First-principles data

trigonal Li14P2N6O3 in P-3, trigonal (under biaxial strain of +2.4% in the (0001) plane, other dimensions fixed) was studied in TPSS, where its electron effective mass equals 0.59 electron masses.
Within HSEsol, rhombohedral Al2NiRu4W in R-3m, rhombohedral (ε_biax = -2.4% in the (10-10) plane) is found to have a computed band gap of 0.00 eV.
Within HSE06+D3(BJ), triclinic C10H18Br2N4O2Sn in P-1, triclinic is found to have a computed band gap of 4.88 eV.
wurtzite CdTe in P63mc, hexagonal (under biaxial strain of +1.6% in the (10-10) plane, other dimensions fixed) was studied in B3LYP, where its computed band gap equals 1.50 eV. As measured, CdTe (P63mc) has a band gap of 1.47 eV (film, UV-Vis absorption).